Calculated properties

Ti2TaNb3N6 (Cm), +2.4% biaxial strain in the (100) plane | DFT (PBE) | mean atomic volume 11 Å3/atom
C15 CaPd2 (Fd-3m) | DFT (PBEsol) | DOS near EF (about ±0.2 eV) 0.574 states/eV per atom
vanadium diselenide (VSe2) (P-3m1, no. 164), on the lattice of VS2 | PBE+D3(BJ) | DOS near EF (about ±0.2 eV) 0.662 states/eV per atom | average vF 3.802 10⁵ m/s
rhombohedral GeSe (R3m) | r2SCAN meta-GGA | computed minimum direct band gap 0.615 eV; vs measured: GeSe (orthorhombic layered, Pnma): smallest direct gap 1.21 eV (300 K, photoreflectance)
InGaS2 (P63mc) | PBE0@PBE | computed minimum direct band gap 2.564 eV
NaAgF2 (R-3m, no. 166) | DFT (PBEsol) | effective mass of electrons 0.53 mₑ
Ge3Si3N8 (Pm, no. 6) | DFT (PBEsol) | mean atomic volume 11 Å3/atom
HgPbSSe (R3m, no. 160) | DFT (PBEsol) | effective mass of electrons 0.21 mₑ